Calculated properties

Formula	Space group	Case	Theory	Remark	Result	expt.
scacchite (MnCl2)	R-3m	-	B3LYP	it relaxed far from the starting structure	spin moment at the Mn site 4.50 μB	-
gamma-Ge3N4	Fd-3m	-	SCAN	-	mean atomic volume 9.9 Å³ per atom	-
TiMn<sub>2</sub>	P6<sub>3</sub>/mmc, no. 194	-	PBE+D3	-	lattice parameter a 4.687 angstrom; c-axis lattice parameter 7.741 angstrom	a = 4.825, c = 7.917 Å (C14)
NH<sub>4</sub>Cl	P-43m, no. 215	-	r²SCAN	-	E<sub>coh</sub> 3.22 eV/atom	NH4Cl (solid, Pm-3m): cohesive energy 1780 kJ/mol (standard enthalpy of atomization)
Ni2SiO4	Fd-3m	-	r2SCANh	-	K<sub>0</sub> 232 GPa	bulk modulus 223 GPa (powder X-ray diffraction under hydrostatic pressure)
AlB2-type MnB<sub>2</sub>	-	-	PBE0	-	mean atomic volume 8.3 Å³ per atom	volume 7.92 Å³/atom (diffraction)
BaCu<sub>2</sub>GeS<sub>4</sub>	P3<sub>1</sub>21, no. 152	-	PBE	-	ΔH<sub>f</sub> -0.83 eV/atom	-
BiNbO4	Pnna	-	PBE0	-	mean atomic volume 14.0 Å³ per atom	volume 13.83 Å³/atom (diffraction)
TlHgCl<sub>3</sub>	Pnma, no. 62	-	HSE06+D3	D3 may have made this false	ΔH<sub>f</sub> -0.96 eV/atom	-
Na2SrGeS4	R3c	-	HSE06	-	mean atomic volume 23.7 Å³ per atom	volume 23.15 Å³/atom (296 K, diffraction)
LiCuVO<sub>4</sub>	Imma, no. 74	-	PBE+U	in its own antiferromagnetic order	net magnetization 0.00 μB per atom	saturation moment per atom 0.1643 μB (single crystal, in a saturating field, along c, 1.3 K, pulsed-field magnetisation)
rock-salt YbSe	Fm-3m, no. 225	at the HSE06 geometry	r2SCAN with spin-orbit coupling	-	calculated band gap E<sub>g</sub> 0.00 eV	optical gap 1.5 eV (optical absorption)